Simulation summary

| Compound | Symmetry | Theory | Result | measured |
|---|---|---|---|---|
| rhombohedral TiRh | #166 | DFT-PBEsol | atomic volume 14.9 Å³ per atom | TiRh (P4/mmm): volume = 14.60 Å³/atom (diffraction) |
| open-framework Si (Si24) | #63 | SCC-DFTB (tight binding) | lowest zone-centre optic mode frequency (negative when imaginary) 62.30 cm^-1 | - |
| rhombohedral AlGa4P3As2 | #160 | AM05 | CBM effective mass 0.12 m_0 | - |
| cubic MnPd2Li | #225 | DFT-PBEsol | theoretical density 8.386 g/cc; mean nearest-neighbour distance 2.604 Å; cell parameter a 6.015 Å; mean Li-site bond distance (CN = 8) 2.604 Å | - |